First-principles data

Task: estimate the DFT (PBEsol) result for rhombohedral Fe3Ni4 (R-3m).
Answer: unit-cell parameter a 2.470 angstrom and lattice parameter c 42.59 angstrom

Q: What does DFT (PBE) give for a Bi substitutional on Pb (Bi_Pb) (site 3 of 3) in tetragonal Pb3ZrTi2O9 (P4mm) (1/6 substitution)?
A: The unit-cell parameter a is 4.011 angstrom, the lattice parameter c is 12.70 angstrom, the avg. dopant–NN distance (4 neighbors) is 2.335 angstrom and the volume change per atom is -5.745 %.

Task: estimate the DFT (PBEsol) result for Au substituting for Pd in PdSe2 (Pa-3) (1 in 8).
Answer: unit-cell parameter a 6.187 angstrom, avg. dopant–NN distance (6 neighbors) 2.680 angstrom and volume change per atom 1.683 %

Q: What does DFT (PBEsol) give for a N substitutional on O (N_O) (site 6 of 6) in trigonal ordered Mg0.5Zn0.5O (P3m1) (1/18 substitution)?
A: The unit-cell parameter a is 3.262 angstrom, the lattice parameter c is 15.44 angstrom, the avg. dopant–NN distance (4 neighbors) is 1.936 angstrom and the volume change per atom is -0.101 %.

Task: estimate the DFT (PBE) result for trigonal InGaAlP3 (P3m1).
Answer: unit-cell parameter a 3.996 angstrom and lattice parameter c 9.807 angstrom

Task: estimate the DFT (PBEsol) result for monoclinic Pb3Sn3S3Te2Se (Cm).
Answer: unit-cell parameter a 7.405 angstrom, cell length b 12.82 angstrom and lattice parameter c 7.392 angstrom

Task: estimate the DFT (PBE) result for NbWO4 (I-4m2).
Answer: unit-cell parameter a 4.002 angstrom, lattice parameter c 8.562 angstrom, mass per unit volume 8.252 g cm⁻³, ⟨d_NN⟩ 2.001 angstrom and minimum interatomic distance 2.001 angstrom

Task: estimate the DFT (PBEsol) result for tetragonal RbLiS (P4/nmm).
Answer: unit-cell parameter a 4.375 angstrom, lattice parameter c 7.195 angstrom, mass per unit volume 3.002 g cm⁻³, ⟨d_NN⟩ 2.785 angstrom and minimum interatomic distance 2.535 angstrom
In the lab, RbLiS (P4/nmm) shows a = 4.424 Å (X-ray diffraction).

Task: estimate the DFT (PBEsol) result for an Ag substitutional on Cu (Ag_Cu) in tetragonal NiCuAl2 (P4/mmm) (25% Ag substitution).
Answer: unit-cell parameter a 2.903 angstrom, lattice parameter c 6.002 angstrom, avg. dopant–NN distance (8 neighbors) 2.648 angstrom and volume change per atom 3.054 %

Q: What does DFT (PBE) give for tetragonal MoCrAl (I4mm) (remark: doubtful)?
A: The unit-cell parameter a is 3.098 angstrom and the lattice parameter c is 8.862 angstrom.

Task: estimate the DFT (PBEsol) result for trigonal Cd2AsBr (P3m1).
Answer: unit-cell parameter a 4.165 angstrom, lattice parameter c 7.066 angstrom, mass per unit volume 5.939 g cm⁻³, ⟨d_NN⟩ 2.710 angstrom and minimum interatomic distance 2.687 angstrom

Q: What does PBE+D3(BJ) give for hexagonal MoVS2Se2 (P-6m2)?
A: The unit-cell parameter a is 3.215 angstrom and the lattice parameter c is 12.02 angstrom.

Task: estimate the PBE+D3(BJ) result for SbScSe2Te (R3m).
Answer: unit-cell parameter a 3.985 angstrom and lattice parameter c 28.61 angstrom

Q: What does DFT-LDA give for trigonal ordered Si0.5Ge0.5 (P3m1)?
A: The unit-cell parameter a is 3.880 angstrom and the lattice parameter c is 19.24 angstrom.

Task: estimate the r2SCAN+D3(BJ) result for monoclinic MgSnO2 (Pm).
Answer: unit-cell parameter a 6.510 angstrom, cell length b 4.037 angstrom and lattice parameter c 7.053 angstrom

Q: What does DFT (PBEsol) give for tetragonal InBi (P4/nmm)?
A: The unit-cell parameter a is 4.873 angstrom, the lattice parameter c is 4.910 angstrom, the mass per unit volume is 9.224 g cm⁻³, the ⟨d_NN⟩ is 3.103 angstrom and the minimum interatomic distance is 3.103 angstrom.
When it is measured, a = 5.015, c = 4.771 Å (B10).